Calculated properties

Q: What does WC give for rhombohedral NiPtTi2Si2 in R3m (remark: doubtful: it includes the strain energy of another functional's geometry)?
A: The formation enthalpy is -0.87 eV atom⁻¹.

Task: estimate the TASK result for tetragonal AlRbS2 in P4_2/m.
Answer: me* 0.51 m₀

Task: estimate the optB88-vdW result for rhombohedral ScTi2N in R-3m (constrained to the Ti2GaN lattice).
Answer: density of states within about 0.2 eV of the Fermi energy 0.952 states/eV per atom and mean carrier speed at the Fermi energy 2.402 10⁵ m/s

Q: What does PBEsol give for tetragonal Pd4La2As3Sb in P-4m2?
A: The min. optical phonon freq. at Γ (imag. as negative) is 29.93 cm-1.

Task: estimate the MACE-MPA-0 (machine-learned potential) result for tetragonal BiFeO4 in I4_1/a (at 1.5 GPa) (remark: doubtful: this method may have relaxed the cell to another structure than the given one).
Answer: V/N 11.6 Å³ per atom

Task: estimate the r2SCAN result for monoclinic Pd3PtGe4 in Pm (sheared by +2.25% between the [100] and [010] axes).
Answer: nearest-neighbor distance averaged over all atoms 2.489 Å, distance from platinum to the closest atom in its first coordination shell 2.484 Å and longest Pt bond length in the first coordination shell 3.010 Å

Task: estimate the G0W0+BSE result for tetragonal CaSrS4 in P4/nbm.
Answer: R at 589 nm 16.45 % and refractive index at a wavelength of 589 nm 2.365

Q: What does MACE-MPA-0 (machine-learned potential) give for hexagonal Au3Ni2Y3 in P-62m?
A: The V/N is 20.3 Å³ per atom.

Task: estimate the PBEsol result for rhombohedral Ni4PdPt2 in R3m (spin polarisation off).
Answer: lattice parameter a 2.647 Å, lattice parameter c 43.50 Å, mass per unit volume 13.80 g/cm³ and nearest-neighbor distance averaged over all atoms 2.510 Å

Task: estimate the PBEsol result for orthorhombic CoAg2Mo in Cmcm.
Answer: formation enthalpy 0.53 eV atom⁻¹

Task: estimate the OFR2 result for Rh3Pt2Ni in P3m1 (remark: not the ground state; doubtful: it includes the strain energy of another functional's geometry).
Answer: formation enthalpy 0.07 eV atom⁻¹

Task: estimate the SCAN result for cubic CoRu2Si in F-43m (constrained to the Fe2CoSi lattice).
Answer: magnetic moment per atom 0.64 μ_B/atom

Q: What does HSE06 give for orthorhombic Cu4MgCaO6 in Pmm2?
A: The calculated band gap is 0.00 eV.

Task: estimate the r2SCAN+D3(BJ) result for In3As2Sb in P-3m1.
Answer: density of states within about 0.2 eV of the Fermi energy 0.440 states/eV per atom

Experimentally, MgTiO3 (R-3) has a Debye temperature of 687 K (from elastic constants, from the density and sound velocities measured by Liebermann). Experimentally, MgTiO3 (ilmenite structure, R-3) has a longitudinal speed of sound of 8.38 km/s (polycrystal) and a transverse speed of sound of 4.49 km/s (polycrystal).
Q: What does rigid-ion Morse (force field) give for LiNbO3-type MgTiO3 in R3c?
A: The elastic stiffness constant C44 is 97.96 GPa, the Hill-averaged Poisson ratio is 0.274, the polycrystalline longitudinal sound velocity is 9.266 km s⁻¹, the transverse wave speed cT in a polycrystalline solid is 5.170 km s⁻¹ and the Debye temperature from elastic constants is 788.1 K.

Q: What does PBEsol give for tetragonal CuRu2Hf in P4/mmm?
A: The elastic stiffness constant C13 is 196.1 GPa, the elastic stiffness constant C33 is 286.8 GPa, the elastic stiffness constant C44 is 135.1 GPa, the Hill-averaged Poisson ratio is 0.319, the polycrystalline longitudinal sound velocity is 5.219 km s⁻¹ and the transverse wave speed cT in a polycrystalline solid is 2.690 km s⁻¹.